Calculated properties

| Formula | Space group | Theory | Remark | Result | experiment |
|---|---|---|---|---|---|
| YbTe | Fm-3m | HSE06 | - | computed minimum direct energy gap 1.40 eV | - |
| Cr2Co4O9 | Pbcn | HSE06 | - | computed minimum direct energy gap 3.10 eV | - |
| WInScBaO6 | F-43m | HSE06 | - | computed minimum direct energy gap 1.91 eV | - |
| LaGeSbO6 | P312 | HSE06 | - | computed minimum direct energy gap 5.72 eV | - |
| CuB3SeS3 | C2/m | r2SCAN | - | computed minimum direct energy gap 1.62 eV | - |
| Na9SrC5N13 | P4/mmm | HSE06 | - | computed minimum direct energy gap 4.12 eV | - |
| KCs2Sb | P63/mmc | HSE06+D3 | - | computed minimum direct energy gap 1.10 eV; mass density 3.80 g/cm3; decomposition energy (negative if stable) 30 meV per atom | - |
| CaSrNaGeN3 | C2/m | HSE06 | - | computed minimum direct energy gap 3.09 eV | - |
| Ga2MgSiN4 | I-42m | HSE06 | - | computed minimum direct energy gap 4.38 eV; mass density 4.71 g/cm3; decomposition energy (negative if stable) 30 meV per atom | - |
| BiSrO2Br | Pnma | HSE06+D3 | - | computed minimum direct energy gap 4.44 eV; mass density 6.76 g/cm3; decomposition energy (negative if stable) 20 meV per atom | - |
| MoO3 | P-1 | r2SCANh | - | computed minimum direct energy gap 2.70 eV; mass density 4.46 g/cm3 | MoO3 (orthorhombic alpha-MoO3, Pnma): smallest direct gap 3.2 eV (nanostructure, diffuse reflectance spectroscopy); MoO3 (orthorhombic, Pnma): density 4.69 g/cm³ |
| GaLiSi2As4 | I-4 | r2SCANh | - | computed minimum direct energy gap 1.74 eV; computed band gap in the presence of spin-orbit coupling 1.51 eV; mass density 4.20 g/cm3; decomposition energy (negative if stable) 15 meV per atom | - |
| K4Hf2O2F10 | C2/m | r2SCAN0 | - | computed minimum direct energy gap 7.67 eV; mass density 4.65 g/cm3; decomposition energy (negative if stable) 57 meV per atom | - |
| chalcopyrite ZnGeAs2 | I-42d | HSE06 | - | computed minimum direct energy gap 1.12 eV | band gap 1.15 eV |
| V3FeCa4O12 | P-1 | r2SCAN+U | - | computed minimum direct energy gap 0.63 eV | - |
| CdCu2SiSe3S | Cm | HSE06 | - | computed minimum direct energy gap 1.68 eV | - |
| InAgSeS | I212121 | HSE06 | - | computed minimum direct energy gap 1.25 eV; computed band gap in the presence of spin-orbit coupling 1.23 eV; mass density 5.24 g/cm3; decomposition energy (negative if stable) 4 meV per atom | - |
| ordered Ga0.75Al0.25N | Pmn21 | HSE06 | - | computed minimum direct energy gap 3.82 eV; computed band gap in the presence of spin-orbit coupling 3.81 eV | Ga0.75Al0.25N (alloy, amorphous): optical gap 4.1 eV (film, from transmission cutoff near 300 nm, UV-visible transmission); Ga0.75Al0.25N (alloy, P63mc): band gap 3.95 eV (film, 106 nm, 300 K, spectroscopic ellipsometry) |
| ordered SnTe0.5Se0.5 | P21/c | HSE06 | - | computed minimum direct energy gap 1.08 eV | - |
| Hf3TeSe5 | P31m | HSE06 | - | computed minimum direct energy gap 1.87 eV | - |
| TaSb3O8 | P-1 | HSE06 | - | computed minimum direct energy gap 3.93 eV | - |
| AlMoO4 | C2/m | HSE06 | - | computed minimum direct energy gap 2.24 eV; mass density 5.31 g/cm3; decomposition energy (negative if stable) 23 meV per atom | - |
| ZnCd2Se2S | Cmc21 | HSEsol | - | computed minimum direct energy gap 1.92 eV; computed band gap in the presence of spin-orbit coupling 1.84 eV; mass density 5.37 g/cm3; decomposition energy (negative if stable) 22 meV per atom | - |
| Ga3Ba3N5 | P-1 | HSE06 | - | computed minimum direct energy gap 2.47 eV; computed band gap in the presence of spin-orbit coupling 2.36 eV; mass density 6.18 g/cm3; decomposition energy (negative if stable) 24 meV per atom | Ga3Ba3N5 (monoclinic, C2/c): density 6.004 g/cm³ (calculated from X-ray cell) |
| Nb3BiS6 | P6322 | HSE06 | - | computed minimum direct energy gap 0.32 eV | - |
| AlInNa2Ge4 | Cc | HSE06 | - | computed minimum direct energy gap 1.18 eV | - |
| Al2GaAs3 | I-4m2 | HSE06 | - | computed minimum direct energy gap 2.14 eV | - |
| La10Se9S10 | P-4 | HSE06 | - | computed minimum direct energy gap 0.72 eV | - |
| NdCsO2 | P63/mmc | HSE06 | 4f levels left out | computed minimum direct energy gap 4.31 eV; computed band gap in the presence of spin-orbit coupling 4.20 eV | - |
| TlNa2Cl5 | Cmcm | HSEsol | - | computed minimum direct energy gap 2.88 eV; computed band gap in the presence of spin-orbit coupling 2.83 eV; mass density 3.05 g/cm3; decomposition energy (negative if stable) 26 meV per atom | - |
| Rh2Al4O9 | C2/m | HSE06 | - | computed minimum direct energy gap 3.62 eV; computed band gap in the presence of spin-orbit coupling 3.62 eV; mass density 5.02 g/cm3; decomposition energy (negative if stable) 64 meV per atom | - |
| ordered Sc2Se2.5S0.5 | C2/m | HSE06 | - | computed minimum direct energy gap 0.59 eV; computed band gap in the presence of spin-orbit coupling 0.40 eV; mass density 4.24 g/cm3; decomposition energy (negative if stable) 97 meV per atom | - |